Computed values

| formula | space group | system | observed | theory | volume per atom [Å3/atom] |
|---|---|---|---|---|---|
| GaIn6P7 | R3m | - | - | PET-OMat-S (machine-learned potential) | 26 |
| KBe2BO3F2 | R32 | started as C2 | volume = 11.78 Å³/atom (diffraction) | SevenNet-0 (machine-learned potential) | 12 |